Simulation summary

Calculations on rhombohedral ZrCaSb<sub>2</sub> in R-3m, #166 (on the lattice of CaZrBi2) with DFT (PBE) yield a density of states within about 0.2 eV of the Fermi level of 0.257 states/eV per atom and a mean Fermi velocity of 5.325 10⁵ m/s.
Calculations on trigonal HgCdMgSe<sub>3</sub> in P3m1, #156 with r2SCAN+rVV10 (remark: without LO-TO splitting) yield a highest zone-center phonon frequency of 287 cm⁻¹.
Measurements on ScN (Fm-3m) find a volume of 11.39 Å³/atom (diffraction). With vdW-DF2, we obtain for rock-salt ScN in Fm-3m a volume of 12 Å³ per atom.
With r2SCAN meta-GGA, we obtain for trigonal Hg<sub>3</sub>SSe<sub>2</sub> in P-3m1, #164 a volume of 23 Å³ per atom.
With DFT-LDA, we obtain for tetragonal SnPbCa<sub>2</sub>F<sub>8</sub> in P4mm, #99 a computed band gap of 3.3 eV.
Calculations on InGa2Sb3 in P3m1 with DFT (PBEsol) yield a volume of 31 Å³ per atom.
Calculations on Ag3Cu3Sn2 in Pm with DFT-LDA yield a density of states within about 0.2 eV of the Fermi level of 0.233 states/eV per atom.
Calculations on monoclinic Zn3SSeTe in Cm (-2.4% uniaxial deformation along [010]) with DFT (PBE) yield a lattice constant a of 13.58 Å, a lattice constant b of 3.993 Å, a lattice constant c of 5.835 Å, a density of 5.054 g/cm³, a mean distance to the nearest neighbour of 2.428 Å and a shortest distance from Zn to its first shell of neighbours of 2.362 Å.
Calculations on rhombohedral InAuSSe in R3m, #160 with DFT (PBEsol) yield a density of states within about 0.2 eV of the Fermi level of 0.488 states/eV per atom and a mean Fermi velocity of 5.289 10⁵ m/s.
Calculations on Mo7RuN8 in P-3m1 (-1% biaxial strain in the (0001) plane) with DFT (PBEsol) yield a volume of 10 Å³ per atom.
As measured, Si0.5Ge0.5 (diamond-type random alloy, Fd-3m) has a highest zone-centre phonon of 490 cm⁻¹ (film, 300 K, Raman scattering). Calculations on wurtzite SiGe in P63mc (-3.6% uniaxial strain along [0001]) with GFN1-xTB (tight binding) (remark: without LO-TO splitting) yield a highest zone-center phonon frequency of 354 cm⁻¹.
With PBE+D3(BJ), we obtain for rhombohedral AlBAsSb in R3m, #160 an elastic constant C13 of 32.59 GPa, an elastic constant C33 of 190.9 GPa, an elastic constant C44 of 45.69 GPa, a Poisson's ratio (Hill average) of 0.216, a Vickers hardness (empirical estimate) of 8.427 GPa and a longitudinal speed of sound in a polycrystal of 5.718 km/s.
Calculations on Zn2NCl in P3m1 with r2SCAN+D4 (remark: doubtful) yield a hole mass (harmonic mean over directions) of 0.220 m_e.
Calculations on LuGaGe in Imma with DFT (PBE) yield a formation energy of -0.4 eV per atom.
Experimentally, SiO2 (P3221) has a volume of 12.56 Å³/atom (diffraction). With revTPSS, we obtain for low quartz (silica) a volume of 13 Å³ per atom.
Calculations on trigonal TiHf<sub>2</sub>O<sub>6</sub> in P-3m1, #164 (on the lattice of Hf2ZrO6) with GW (G₀W₀@PBE) yield a computed smallest direct gap of 3.319 eV.